DFT results

| compound | space group | system | functional | remark | result | expt. |
|---|---|---|---|---|---|---|
| tetragonal MgPd5Sb(100) surface | P4/mmm | - | r2SCAN | - | WF 4.51 eV | - |
| rhombohedral Nb6V7 | R-3m | - | r2SCAN | - | ΔEf -0.02 eV atom⁻¹ | - |
| triclinic CaFe(CO3)2 | P-1 | - | r2SCAN+U | - | maximum magnetic moment on an individual atom 3.49 μB; μ0M 0.00 T; energy by which FM order is favored over the best competing order -2 meV per magnetic atom | - |
| tetragonal LaAu2Zn4 | P4_2/mnm | - | r2SCAN | - | net magnetic moment μ 0.00 μB/atom | - |
| tetragonal Zr2Pt | I4/mcm | - | r2SCAN | - | shear modulus G 27 GPa; tensile modulus 75 GPa | - |
| natisite-type Na2TiGeO5 | - | neutral oxygen vacancy | r2SCAN with the RPA's correction | - | RPA-corrected E_f(V_O) 4.41 eV | - |
| HfZr7 | Immm | (010) surface | r2SCAN | on the Zr side of (010), next to Zr | final-state energy for H2O dissociation onto adjacent sites (r2SCAN) -3.33 eV | - |
| monoclinic Bi4In4O15(OH) | Pm | nonmagnetic calculation | r2SCAN | - | ΔEf -1.30 eV atom⁻¹ | - |
| orthorhombic Ni3B | Pnma | - | LDA | - | shear modulus G 94 GPa; tensile modulus 253 GPa | - |
| Cs2Ge2S5 | C2/c | - | r2SCAN+rVV10 | - | volume 31.1 Å^3/atom | volume = 31.46 Å³/atom (294 K, diffraction) |
| rhombohedral Cu17Sn2 | R-3m | - | r2SCAN+rVV10 | - | volumetric mass density 8.95 g/cm³; formation energy with respect to competing phases 107 meV per atom; atomization energy per atom 3.96 eV atom⁻¹; DOS at the Fermi level 0.35 per eV per atom | - |
| Ti3Si2 | P4/mbm | - | r2SCAN+rVV10 | - | volume 15.1 Å^3/atom | - |
| monoclinic Y4N2Se2S | C2/m | neutral nitrogen vacancy, N-rich conditions | r2SCAN | - | defect formation energy 3.63 eV | - |
| Sn16O31S | Fmm2 | (110) surface | r2SCAN | - | γ_surf 1.62 J m-2 | - |
| tetragonal LiBeP | P4/nmm | - | r2SCAN | - | ΔEf -0.66 eV atom⁻¹ | - |
| Hg2SnSe4 | I-4 | (001) surface | r2SCAN+rVV10 | on (001), next to Hg and Se | H2 dissociation barrier starting from the gas-phase molecule at the DFT level used 0.89 eV; activation energy for H2* dissociation (this run's DFT functional) 0.96 eV; transition state energy ETS of H2 cleavage (this trial's XC functional) 0.89 eV; final-state energy EFS for H2 dissociation onto adjacent sites, with this calculation's XC functional 0.21 eV | - |